Simulation summary

1. Zr3TiO8 [Pmm2]: LDA volume per atom 10.5 Å3/atom
2. CdI2-type PtSe2, (0001)-plane biaxial strain: -1.5%: rev-vdW-DF2 volume per atom 21.1 Å3/atom; vs measured: unstrained PtSe2 (P-3m1): volume = 20.18 Å³/atom (diffraction)
3. Mn2OS [P-4m2, no. 115]: PET-OMat-S (machine-learned potential) volume per atom 18.1 Å3/atom
4. LiAs [P4/mmm, no. 123]: WC volume per atom 16.0 Å3/atom; vs measured: LiAs (P21/c): volume = 18.01 Å³/atom (diffraction)
5. ordered WSnSe1.5Te2.5 [P3m1, no. 156]: rev-vdW-DF2 volume per atom 26.5 Å3/atom
6. MgH2 [Imma, no. 74], initial structure: Imma: LAK volume per atom 16.4 Å3/atom; vs measured: MgH2 (P42/mnm): volume = 10.27 Å³/atom (diffraction)
7. Na2SnCl6 [P4/mnc, no. 128]: PBE volume per atom 29.2 Å3/atom
8. Bi3SbSeTe5 [Pm], -2.4% uniaxial strain along [100]: PBE+D3(BJ) volume per atom 32.0 Å3/atom